Within PET-OMat-S (machine-learned potential), MnCoPt6 (P4mm) is found to have a G<sub>Hill</sub> of 74.89 GPa, a Young's modulus E in the Hill approximation of 200.0 GPa, a stiffness matrix element C11 of 268.7 GPa, a stiffness matrix element C12 of 171.0 GPa, a stiffness matrix element C13 of 168.0 GPa and a stiffness matrix element C33 of 267.6 GPa.
Within DFT-LDA, tetragonal RuMo<sub>4</sub> (I4/mmm, No. 139) (remark: doubtful: it includes the strain energy of another functional's geometry) is found to have an E<sub>form</sub> of 0.25 eV atom⁻¹.
Within GGA-PBE, monoclinic LiYO<sub>2</sub> (P2<sub>1</sub>/c, No. 14) (+1.2% biaxial strain parallel to (001)) is found to have a lattice parameter a of 6.323 Å, a unit-cell edge length b of 6.205 Å, a lattice parameter c of 6.325 Å, a volumetric mass density of 3.975 g cm⁻³, a nearest-neighbor distance averaged over all atoms of 2.007 Å and a shortest Li–X distance (X in the first shell) of 1.911 Å. As measured, LiYO2 (P21/c) has a = 6.116, b = 6.189, c = 6.197 Å (structure determination, on the paper's own axes). As measured, unstrained LiYO2 (phase not stated) has a density of 4.12 g/cm³.
Within revTPSS, L10 PtPd (P4/mmm) is found to have a density of states within about 0.2 eV of the Fermi energy of 1.751 states/eV per atom.
trigonal Ge<sub>2</sub>Ga<sub>2</sub>Te<sub>5</sub> (P-3m1, No. 164) (+2.4% biaxial strain parallel to (0001)) was studied in DFT-LDA (remark: doubtful), where its density of states within about 0.2 eV of the Fermi energy equals 0.385 states/eV per atom and its strain energy per atom equals 7.396 meV/atom.
Within LAK, monoclinic AsB<sub>3</sub>O<sub>6</sub> (C2, No. 5) is found to have a cell volume per atom of 10.8 A^3/atom.
Ta2Si3C2Ge3 (R3m) was studied in r²SCAN, where its cell volume per atom equals 15.9 A^3/atom.
Within PET-MAD-S 1.6 (machine-learned potential), GaAl5P6 (Cm) (+3% biaxial strain in the (100) plane, other dimensions held) is found to have a strain energy per atom of 19.79 meV/atom and a mean in-plane normal stress in the tension-positive convention of 4.831 GPa.
orthorhombic CuSe (-1.6% biaxial strain parallel to (001)) was studied in GGA-PBEsol, where its longest Se–neighbour distance in the first coordination sphere equals 2.446 Å.
tetragonal GePbCSn (P-4m2, No. 115) (-1.6% biaxial strain parallel to (001)) was studied in PET-OMAD-S (machine-learned potential), where its strain energy per atom equals 3.172 meV/atom and its mean in-plane normal stress in the tension-positive convention equals -1.409 GPa.
Within EAM (force field), monoclinic NiCu<sub>7</sub> (C2/m, No. 12) is found to have a lowest zone-center optical phonon frequency (negative if imaginary) of 106.3 cm^-1.
Ga3AlAs4 (Cm) (Cm order with 46% unlike pairs) was studied in PBE+D3(BJ) (remark: doubtful: it includes the strain energy of another functional's geometry), where its E<sub>form</sub> equals -0.32 eV atom⁻¹.
rhombohedral ScZnAlO<sub>4</sub> (R3m, No. 160) (-1.5% biaxial strain parallel to (0001)) was studied in rigid-ion Morse (force field), where its cell volume per atom equals 10.5 A^3/atom.
Within optB88-vdW, hexagonal WMo<sub>3</sub>S<sub>8</sub> (P-6m2, No. 187) (-0.5% biaxial strain parallel to (0001)) is found to have a directional harmonic mean hole mass ⟨1/m<sub>h</sub>*⟩⁻¹ of 0.748 m_e.
Within SevenNet-0 (machine-learned potential), monoclinic MgCo<sub>3</sub>O<sub>4</sub> (Cm, No. 8) is found to have a G<sub>Hill</sub> of 24.79 GPa, a Young's modulus E in the Hill approximation of 69.25 GPa, a ν<sub>VRH</sub> of 0.397, a longitudinal wave velocity of the polycrystalline aggregate of 5.685 km s⁻¹, a polycrystalline transverse sound velocity of 2.354 km s⁻¹ and a θ<sub>D</sub>^el of 343.5 K.
Within PBE+D3, black As is found to have a cell volume per atom of 23.4 A^3/atom. When it is measured, the volume is 22.13 Å³/atom (diffraction).
A two-dimensional crystal of SnPt<sub>2</sub>S<sub>2</sub>Te<sub>3</sub>Se (uniaxially strained by +2.4% along a shortest lattice vector, transverse dimensions unchanged) was studied in GGA-PBEsol (remark: doubtful), where its VBM depth below vacuum equals 5.36 eV.
hexagonal Nd<sub>2</sub>O<sub>3</sub> was studied in GGA-PBEsol, where its lattice parameter a equals 3.754 Å, its lattice parameter c equals 5.959 Å, its volumetric mass density equals 7.682 g cm⁻³ and its nearest-neighbor distance averaged over all atoms equals 2.335 Å. Experimentally, Nd2O3 (P-3m1) has a = 3.848, c = 6.002 Å (hexagonal) and a density of 7.24 g/cm³ (hexagonal, 298 K).
tetragonal Cu<sub>2</sub>PbNP (P4/mmm, No. 123) (at 2 GPa) was studied in GGA-PBE, where its lattice parameter a equals 3.884 Å, its lattice parameter c equals 5.295 Å, its volumetric mass density equals 7.885 g cm⁻³, its nearest-neighbor distance averaged over all atoms equals 2.244 Å, its shortest Cu–X distance (X in the first shell) equals 1.942 Å and its longest Cu–neighbour distance in the first coordination sphere equals 1.942 Å.
fluorite-type AuGa<sub>2</sub> was studied in PET-MAD-S 1.6 (machine-learned potential), where its G<sub>Hill</sub> equals 18.90 GPa, its Young's modulus E in the Hill approximation equals 52.91 GPa, its stiffness matrix element C11 equals 102.2 GPa, its stiffness matrix element C12 equals 80.70 GPa, its stiffness matrix element C44 equals 27.59 GPa and its ν<sub>VRH</sub> equals 0.400.
Within GGA-PBE, Li2MgSb2O7 (I4/mmm) (at 9 GPa) is found to have a directional harmonic mean hole mass ⟨1/m<sub>h</sub>*⟩⁻¹ of 1.820 m_e.
orthorhombic InB<sub>2</sub>AlP<sub>4</sub> (Amm2, No. 38) (-1% axial strain in the [001] direction) was studied in PET-MAD-S 1.6+D3(BJ) (machine-learned potential), where its cell volume per atom equals 16.5 A^3/atom.
Within GGA-PBE, Nowotny–Juza LiZnP is found to have a lowest zone-center optical phonon frequency (negative if imaginary) of 223.4 cm^-1, a ⟨ε<sub>∞</sub>⟩ of 9.962, a zero-frequency electronic refractive index (directional average) of 3.156 and a signed birefringence (n<sub>ε</sub> − n<sub>ω</sub>) of 0.000.
Within r²SCAN, trigonal Cd<sub>2</sub>HgZnS<sub>4</sub> (P3m1, No. 156) (-0.8% biaxial strain parallel to (0001)) is found to have a lattice parameter a of 4.035 Å, a lattice parameter c of 13.54 Å, a volumetric mass density of 5.382 g cm⁻³, a nearest-neighbor distance averaged over all atoms of 2.463 Å, a shortest Cd–X distance (X in the first shell) of 2.519 Å and a longest Cd–neighbour distance in the first coordination sphere of 2.528 Å.
monoclinic ZnSiO<sub>3</sub> (C2/m, No. 12) was studied in MACE-MPA-0+D3(BJ) (machine-learned potential), where its G<sub>Hill</sub> equals 52.70 GPa, its Young's modulus E in the Hill approximation equals 134.0 GPa and its ν<sub>VRH</sub> equals 0.271.
hexagonal CaPd<sub>5</sub> (P6/mmm, No. 191) (+0.8% biaxial strain parallel to (0001)) was studied in GGA-PBEsol, where its computed bandgap energy equals 0.00 eV.
Within PBE+D3(BJ), monoclinic Ga<sub>2</sub>TeSe (Cm, No. 8) is found to have a directional harmonic mean hole mass ⟨1/m<sub>h</sub>*⟩⁻¹ of 0.185 m_e.
tetragonal Fe<sub>2</sub>Co<sub>3</sub>Pt<sub>7</sub>Cu<sub>2</sub> (P4mm, No. 99) was studied in GGA-PBEsol, where its volumetric mass density equals 16.05 g cm⁻³, its nearest-neighbor distance averaged over all atoms equals 2.619 Å, its lattice parameter a equals 2.690 Å, its lattice parameter c equals 25.48 Å and its ⟨d⟩ from the Cu site to its 12 NNs equals 2.663 Å.
Within GGA-PBE, Hf2Zr3VN6 (P3m1) is found to have a volumetric mass density of 9.262 g cm⁻³, a nearest-neighbor distance averaged over all atoms of 2.238 Å, a lattice parameter a of 3.120 Å, a lattice parameter c of 16.28 Å and a ⟨d⟩ from the V site to its 6 NNs of 2.175 Å.
trigonal Ba<sub>2</sub>ZrTiS<sub>6</sub> (P-3m1, No. 164) (-1.2% biaxial strain parallel to (11-20)) was studied in rev-vdW-DF2, where its strain energy per atom equals 2.488 meV/atom and its mean in-plane normal stress in the tension-positive convention equals -1.358 GPa.
Within GFN1-xTB (tight binding), trigonal B<sub>3</sub>NP<sub>2</sub> (P3m1, No. 156) is found to have a cell volume per atom of 10.0 A^3/atom.
Within PBE+U, monoclinic Ti<sub>2</sub>MnNb<sub>6</sub>O<sub>21</sub> (Cm, No. 8) is found to have a lattice parameter a of 20.56 Å, a unit-cell edge length b of 3.852 Å, a lattice parameter c of 12.11 Å and an interaxial angle β in the conventional cell of 120.3 degrees.